Calculated properties

Q: What does SG4 give for MgGeSbAs in I212121 (1/1 SL)?
A: The volume per atom is 27.4 Å3/atom.

Q: What does r2SCAN give for pyrite iridium dioxide?
A: The volume per atom is 9.8 Å3/atom.
Measurements on IrO2 (P42/mnm) find a volume of 10.68 Å³/atom (diffraction).

Q: What does PBEsol give for AuAg2 in P-3m1?
A: The volume per atom is 16.7 Å3/atom.

Q: What does r2SCAN give for YGaSiGe in P4/mmm (2 + 2 superlattice)?
A: The volume per atom is 19.0 Å3/atom.

Q: What does OFR2 give for AlB2 (aluminium diboride) in P6/mmm?
A: The volume per atom is 8.5 Å3/atom.

Task: estimate the r2SCAN result for Au8PdAgSr2 in P-6m2 (2/2 SL).
Answer: volume per atom 21.0 Å3/atom

Task: estimate the r2SCAN result for Ca2CdZnSe2S2 in Pmm2 (1 + 1 superlattice).
Answer: volume per atom 28.3 Å3/atom

Task: estimate the r2SCAN result for Ba2Au2GaSn in P21/c (2 + 2 superlattice).
Answer: volume per atom 27.5 Å3/atom

Task: estimate the r2SCAN result for Rh2AlIn in R-3m (2 + 2 superlattice).
Answer: volume per atom 15.0 Å3/atom

Q: What does r2SCAN give for ZnMnZr2 in P4/mmm?
A: The volume per atom is 17.3 Å3/atom.

Q: What does r2SCAN give for MgSrBa2S4 in P2/m?
A: The volume per atom is 27.6 Å3/atom.

Task: estimate the PET-OMat-S (machine-learned potential) result for MoSi2-type Au2Al in I4/mmm.
Answer: volume per atom 16.7 Å3/atom

Q: What does PET-MAD-S 1.6 (machine-learned potential) give for ordered Hf2In0.5Ga0.5C in R-3m (2/2 SL)?
A: The volume per atom is 16.8 Å3/atom.

Task: estimate the HSE06 result for ordered BaZr0.5Ti0.5O3 in P4mm (1/1 SL).
Answer: volume per atom 13.8 Å3/atom

Q: What does PBEsol give for Sr4AgAuO4F2 in C2/m?
A: The volume per atom is 18.9 Å3/atom.

Task: estimate the HISS result for Zn3Ta in P-6m2.
Answer: volume per atom 15.8 Å3/atom

Task: estimate the r2SCAN-L result for AuPd in P-3m1 (3/3 SL).
Answer: volume per atom 16.8 Å3/atom

Task: estimate the PET-OMat-S (machine-learned potential) result for OsN2 in Pnnm.
Answer: volume per atom 9.2 Å3/atom

Task: estimate the r2SCAN result for Pd3Cu3Co2 in Pmmn (2/2 SL).
Answer: volume per atom 12.9 Å3/atom

Task: estimate the r2SCAN result for Ir3Mn in P63/mmc (remark: not the ground state).
Answer: volume per atom 14.0 Å3/atom

Task: estimate the r2SCAN result for Pt3Al3Nb2 in Pmmn (2/2 SL).
Answer: volume per atom 15.7 Å3/atom

Q: What does PET-OMat-S (machine-learned potential) give for TiVN2 in R-3m (4 + 4 superlattice)?
A: The volume per atom is 9.2 Å3/atom.

Task: estimate the r2SCAN+rVV10 result for Ni2Ga2Al in P-3m1.
Answer: volume per atom 13.4 Å3/atom

Task: estimate the PBEsol result for CrNb5 in Cmmm.
Answer: volume per atom 16.5 Å3/atom